First-principles data

α-caesium lead iodide (Pm$\bar{3}$m), at 2 GPa by GW (G₀W₀@PBE) → calculated minimum direct band gap 1.873 eV
Al$_3$PAs$_2$ (Imm2), -1.5% uniaxial strain along [010] by HSE06@PBE → calculated minimum direct band gap 2.294 eV
SrBrI, ultrathin sheet by PW91 → calculated minimum direct band gap 4.678 eV
indium monotelluride (InTe) (R3m) by r2SCAN → calculated minimum direct band gap 0.588 eV [measured: InTe (I4/mcm): band gap 0.22 eV (polycrystal, optical absorption)]
Ga$_2$Sc$_2$YN$_5$ (R3m) by PBEsol → calculated minimum direct band gap 0.887 eV
Al$_3$BN$_4$ (P3m1) by GW (G₀W₀@PBEsol) → calculated minimum direct band gap 6.088 eV
PZT 50/50 (Pb$_2$ZrTiO$_6$) (Pmm2) by PBEsol → calculated minimum direct band gap 2.223 eV
AlB$_3$N$_4$ (Pmm2), at 1.5 GPa by HSE06@PBE → calculated minimum direct band gap 4.081 eV